Simulation summary

Hf<sub>4</sub>CN in Cmmm, orthorhombic by DFT (r2SCAN) => ΔH<sub>f</sub> -1.05 eV per atom
LaAuGa<sub>6</sub> in P4/mmm, tetragonal by PET-OMat-S (machine-learned potential) => ΔH<sub>f</sub> -0.42 eV per atom
Ba2MnH7 in Cm by MS-B86bl => ΔH<sub>f</sub> -0.34 eV per atom
BaLaCu<sub>2</sub>Zn<sub>2</sub> in P-3m1, trigonal by DFT (PBEsol) => ΔH<sub>f</sub> -0.16 eV per atom
Sr<sub>2</sub>SH<sub>2</sub> in I4/mmm, tetragonal by hybrid DFT (HSE06) => ΔH<sub>f</sub> -1.20 eV per atom
Cs<sub>2</sub>Te<sub>5</sub> in C2/m, monoclinic by MS2 (remark: doubtful: it includes the strain energy of another functional's geometry) => ΔH<sub>f</sub> -0.62 eV per atom
Ba<sub>2</sub>Mg<sub>2</sub>Al<sub>5</sub>Ga in C222, orthorhombic by MACE-MPA-0 (machine-learned potential) => ΔH<sub>f</sub> -0.20 eV per atom
LaRhSi2 in R-3m by PET-OMAD-S (machine-learned potential) => ΔH<sub>f</sub> -0.99 eV per atom
InAlS<sub>2</sub> in P-1, triclinic by WC => ΔH<sub>f</sub> -0.86 eV per atom
NaLaO2 in R3m by DFT (r2SCAN) => ΔH<sub>f</sub> -2.81 eV per atom
Mg2CoZn3 in R-3m by DFT (PBEsol) => ΔH<sub>f</sub> -0.16 eV per atom
Pt<sub>2</sub>Cu<sub>3</sub> in C2/m, monoclinic by r²SCAN+rVV10 => ΔH<sub>f</sub> -0.13 eV per atom
Sn<sub>3</sub>PO<sub>4</sub>F<sub>3</sub> in R3, rhombohedral by DFT (LDA) (remark: doubtful: it includes the strain energy of another functional's geometry) => ΔH<sub>f</sub> -2.23 eV per atom
LiBaScSb<sub>2</sub> in I-4m2, tetragonal by hybrid DFT (HSE06) => ΔH<sub>f</sub> -1.06 eV per atom
In<sub>2</sub>Al<sub>5</sub>P<sub>3</sub>As<sub>4</sub> in R3m, rhombohedral by optB88-vdW (remark: doubtful: it includes the strain energy of another functional's geometry) => ΔH<sub>f</sub> -0.49 eV per atom
Sc<sub>2</sub>CrS<sub>4</sub> in C2/m, monoclinic by DFT (PBEsol) => ΔH<sub>f</sub> -1.53 eV per atom
CBiO3 in R-3m by MACE-MPA-0+D3(BJ) (machine-learned potential) => ΔH<sub>f</sub> -1.43 eV per atom
Zr<sub>2</sub>MoC<sub>2</sub>N in P-3m1, trigonal by PET-OMAD-S (machine-learned potential) => ΔH<sub>f</sub> -1.02 eV per atom
Ga<sub>4</sub>AlP<sub>4</sub>Sb in Imm2, orthorhombic by DFT (PBEsol) => ΔH<sub>f</sub> -0.33 eV per atom
Mo3NbN4 in I4/mmm by PET-OMAD-S (machine-learned potential) => ΔH<sub>f</sub> -0.46 eV per atom
LaLuSe<sub>3</sub> in Pnma, orthorhombic by hybrid DFT (HSE06) => ΔH<sub>f</sub> -2.18 eV per atom
InGa<sub>5</sub>P<sub>6</sub> in P3m1, trigonal by hybrid DFT (HSE06) => ΔH<sub>f</sub> -0.46 eV per atom
Sc<sub>6</sub>NiPd<sub>2</sub>Zn<sub>3</sub> in Cmmm, orthorhombic by MACE-MPA-0 (machine-learned potential) => ΔH<sub>f</sub> -0.57 eV per atom
AlB2-type niobium diboride by DFT (PBEsol) => ΔH<sub>f</sub> -0.79 eV per atom; vs observed: formation enthalpy -255.9 kJ/mol (298 K, fluorine bomb calorimetry)